r2SCAN+D3 run on Heusler Co₂MnSi finished: ΔH_f = -0.5 eV atom⁻¹; vs lab value: formation enthalpy = -169.6 kJ/mol (powder, 298 K, high-temperature direct synthesis calorimetry)
r2SCAN+D3 run on KV₄O₁₀ [Cmcm] finished: ΔH_f = -2.5 eV atom⁻¹
hybrid DFT (HSE06) run on BaV₂O₅(SeO₃) [Pnma] finished: theoretical band gap E_g = 3.3 eV; vs lab value: band gap = 2.13 eV (powder, UV-vis diffuse reflectance)
r2SCAN+D3 run on Ag₂In₂GeSe₆ [Cc] finished: ΔH_f = -0.5 eV atom⁻¹